* NaO₂Y (C2/c): DFT-HSE06 calculated least direct gap 5.92 eV, density 4.40 g/cm³, energy above competing phases -116 meV/atom
* Li₂S₄SiZn (Pc): DFT-HSE06 calculated least direct gap 4.68 eV
* Cs₂N₂Nb₂O₃ (C2/m): DFT-r2SCAN calculated least direct gap 2.39 eV
* Cl₄Tc (P2/c): r2SCAN+rVV10 calculated least direct gap 1.49 eV
* Cl₂NaTl (Fd3̄m): DFT-HSE06 calculated least direct gap 4.49 eV
* F₆KNaSe (P312): DFT-HSE06 calculated least direct gap 5.83 eV
* Sr3MoO6 (R-3): DFT-HSE06 calculated least direct gap 3.92 eV
* I₃KSr (Pnma): DFT-HSE06 calculated least direct gap 5.01 eV
* Cs3RbTe4 (P-6m2): DFT-HSE06 calculated least direct gap 1.68 eV
* cotunnite Cl₂Pb (Pnma): DFT-HSE06 calculated least direct gap 4.96 eV, density 5.55 g/cm³, energy above competing phases -651 meV/atom [measured: band gap = 4.86 eV (orthorhombic, 5 K, from n=1 and n=2 excitons, assumed hydrogenic, exciton series), density = 5.85 g/cm³ (cotunnite)]
* Ta2Mo2O11 (R-3m): DFT-HSE06 calculated least direct gap 4.06 eV
* Lu₇P₃S₆ (P3̄1m): DFT-HSE06 calculated least direct gap 2.18 eV
* TlSbSe2 (Amm2): DFT-HSE06 calculated least direct gap 0.59 eV [measured: TlSbSe2 (monoclinic, P21): band gap = 0.82 eV (single crystal)]
* Ca₄MnO₅ (R3̄m): r2SCAN+U calculated least direct gap 3.02 eV
* BaRaSe₂ (R3̄m): r2SCANh calculated least direct gap 3.17 eV, density 5.65 g/cm³, energy above competing phases 3 meV/atom
* layered perovskite F₄K₂Ni: DFT-PBE calculated least direct gap 1.72 eV
* PaRbS₃ (Pnma): DFT-HSE06 calculated least direct gap 2.75 eV
* ilmenite KO₃Sb: r2SCAN+rVV10 calculated least direct gap 3.83 eV
* AgO₃Sb (C2/m): DFT-r2SCAN calculated least direct gap 0.65 eV [measured: AgO3Sb (Fd-3m): band gap = 2.3 eV (powder, spectroscopic ellipsometry)]
* F₆HgPt (R3̄): DFT-HSE06 calculated least direct gap 3.86 eV
* HgO₂Pt (C2/m): r2SCAN+rVV10 calculated least direct gap 1.34 eV
* CuH₆LaSr (Cm): r2SCANh calculated least direct gap 0.89 eV, density 4.99 g/cm³
* AgHg₂InS₄ (Cm): DFT-HSE06 calculated least direct gap 0.67 eV
* RbAlTi2O6 (Immm): r2SCAN+rVV10 calculated least direct gap 3.55 eV
* Cl₅CuK₃ (C2/c): r2SCAN+rVV10 calculated least direct gap 0.65 eV
* defect chalcopyrite Al₂HgTe₄: DFT-HSE06 calculated least direct gap 1.92 eV
* AsCaNSr₂ (Imma): DFT-HSE06 calculated least direct gap 1.11 eV
* CuZn(OH)2F2 (Fdd2): DFT-HSE06 calculated least direct gap 3.94 eV
* PbGeO3 (Pm-3m): DFT-HSE06 calculated least direct gap 3.01 eV
* Ca₃CuF₄O₂ (P4/mmm): DFT-r2SCAN calculated least direct gap 1.05 eV
* IrSbSe2S (Pnma): DFT-HSE06 calculated least direct gap 1.68 eV
* BeF₂ (P6₃/mmc): DFT-HSE06 calculated least direct gap 10.05 eV